Simulation summary

Q: What does DFT (LDA) give for CaMg2Bi2 (space group P-3m1) (-1.5% axial strain in the [0001] direction)?
A: The hole conductivity effective mass (directional harmonic mean) is 0.110 m₀, the energy relative to the unstrained structure is 1.211 meV per atom and the uniaxial stress σ (positive in tension) is -0.850 GPa.
As measured, unstrained CaMg2Bi2 (P-3m1) has a hole mass of 0.46 m_e (single crystal, density-of-states mass from room-temperature Seebeck and Hall data).

Q: What does optB88-vdW give for SbTaCl8 (space group Cmmm)?
A: The hole conductivity effective mass (directional harmonic mean) is 1.116 m₀.

Q: What does DFT-PBEsol give for BaCaTi2O6 (space group Fm-3m) ((111) in-plane biaxial strain of +1.5%, no out-of-plane cell relaxation) (remark: doubtful: the result may have an error that comes from the set-up or the analysis)?
A: The hole conductivity effective mass (directional harmonic mean) is 1.238 m₀.

Q: What does DFT (r2SCAN) give for ScPb2TaO6 (space group Pmm2) (remark: doubtful)?
A: The hole conductivity effective mass (directional harmonic mean) is 0.568 m₀.